Computed values

Task: estimate the r2SCAN+U result for orthorhombic YTiO3 (remark: the highest of several in any direction; with HSE06's ε∞).
Answer: LO phonon frequency at Γ 698 cm^-1

Task: estimate the AM05 result for orthorhombic lanthanum orthoferrite.
Answer: magnetic moment per atom 0.6 Bohr magnetons per atom
When it is measured, the saturation moment per atom is 0.0088 μB (orthorhombic perovskite, single crystal, in a saturating field, weak ferromagnetic moment of canted antiferromagnet).

Task: estimate the MS2 result for rhombohedral potassium metaborate (KBO2) [R-3c].
Answer: lattice parameter a 12.736 Å and c-axis lattice parameter 7.316 Å
Experiment gives it a = 12.76, c = 7.34 Å (diffraction).

Q: What does revPBE give for orthorhombic caesium metavanadate (CsVO3) [Pbcm] (remark: it relaxed far from the starting structure)?
A: The enthalpy of formation is -2.3 eV per atom.

Q: What does rVV10 give for triclinic copper(II) tungstate?
A: The lattice parameter a is 4.745 Å, the lattice parameter b is 4.953 Å, the c-axis lattice parameter is 5.974 Å, the interaxial angle alpha is 87.71 degrees, the β is 82.37 degrees and the unit cell angle ∠(a, b) is 87.07 degrees.
Experimentally, CuWO4 (P-1) has a = 4.709, b = 5.845, c = 4.884 Å (triclinic cuproscheelite, powder x-ray diffraction, on the paper's own axes).

Task: estimate the r2SCAN+D4 result for covellite cupric sulfide [P63/mmc] (remark: without LO-TO splitting).
Answer: highest phonon wavenumber at q = 0 (without LO–TO splitting) 458 cm^-1
In experiments on CuS (hexagonal covellite, P63/mmc), the highest zone-centre phonon is 474.6 cm⁻¹ (powder, nanostructure, Raman spectroscopy).

Task: estimate the SCAN result for rock-salt zirconium monocarbide [Fm-3m].
Answer: rigidity modulus μ of the isotropic aggregate 171 GPa, E_iso 412 GPa, isotropic Poisson ratio ν 0.202, elastic tensor component C11 475 GPa, elastic tensor component C12 108 GPa and elastic tensor component C13 108 GPa
When ZrC (Fm-3m) is measured, the shear modulus is 163.5 GPa (isotropic average), the Young's modulus is 395 GPa (298 K), the Poisson's ratio is 0.2 (single crystal, 298 K), the C11 is 470 GPa (rock salt (B1)) and the C12 is 98.7 GPa (single crystal, 298 K, carbon-deficient, ZrC0.89 to ZrC0.94).

Task: estimate the DD-r2SCANH with spin-orbit coupling result for claudetite (As2O3) [P21/c] (on the r2SCAN+rVV10 structure).
Answer: theoretical VBM–CBM gap 6.1 eV
In the lab, it shows a band gap of 4.0 eV (monoclinic).